C18H10N2O2S2 (space group Cc) was studied in r2SCAN+rVV10, where its atomic volume equals 10.2 Å³ per atom.
Within r²SCAN, tetragonal Bi1 Mg1 Ru1 (space group I4/mmm) is found to have an atomic volume of 20.7 Å³ per atom.
C36 ZrFe2 (space group P63/mmc) was studied in r²SCAN, where its atomic volume equals 15.0 Å³ per atom. In the lab, ZrFe2 (Fd-3m) shows a volume of 14.83 Å³/atom (diffraction).
Within r2SCAN+rVV10, Tl3NbSe2S2 (space group Fmm2) is found to have an atomic volume of 29.1 Å³ per atom.
Within r2SCAN+rVV10, trigonal Au3 K1 S1 Se1 (space group P3m1) is found to have an atomic volume of 26.1 Å³ per atom.
Within r²SCAN, tetragonal Al1 In2 Zr3 (space group P4/mmm) is found to have an atomic volume of 21.0 Å³ per atom.
Cu5Zn2Al (space group I4/mmm) was studied in r²SCAN, where its atomic volume equals 12.2 Å³ per atom.
Tl2Ac2ZrSe6 (space group C2/m) was studied in r2SCAN+rVV10, where its atomic volume equals 33.2 Å³ per atom.
Within r²SCAN, orthorhombic Pt2 Si1 Tm1 (space group Pnma) is found to have an atomic volume of 17.0 Å³ per atom.
Within r²SCAN, cubic Au3 Cu1 (space group Pm-3m) is found to have an atomic volume of 16.1 Å³ per atom. Experimentally, it has a volume of 15.76 Å³/atom (diffraction).
Within r²SCAN, orthorhombic Al3 Cu2 Zr2 (space group Cmcm) is found to have an atomic volume of 16.8 Å³ per atom.
Within r²SCAN, ScCu3Zn2 (space group P63/mmc) is found to have an atomic volume of 14.2 Å³ per atom.